Within r2SCAN, ThCr2Si2-type LaCo2P2 in I4/mmm (at 6 GPa) is found to have a density of states within about 0.2 eV of the Fermi level of 0.565 states/eV per atom, a spin polarisation near the Fermi level of 23.30 % and a largest spin moment on one atom of 0.681 μB. Measurements on LaCo2P2 (I4/mmm) at ambient pressure find an ordered moment of 0.46 μB (single crystal, for Co, 2 K, spontaneous magnetisation per Co).

CaLiAl in P-62m, no. 189 (on the lattice of CaMgAl) was studied in HSEsol (remark: doubtful), where its density of states within about 0.2 eV of the Fermi level equals 0.804 states/eV per atom.

Within LDA+SOC, SrRuP in P4/nmm, no. 129 (-2.4% biaxial strain in the (001) plane, other dimensions held) is found to have a density of states within about 0.2 eV of the Fermi level of 0.538 states/eV per atom.

CsRbPb2STe2 in Cm (+1.8% shear strain between [001] and [010]) was studied in PBEsol, where its energy relative to the unstrained cell equals 0.248 meV/atom and its shear stress equals 0.106 GPa.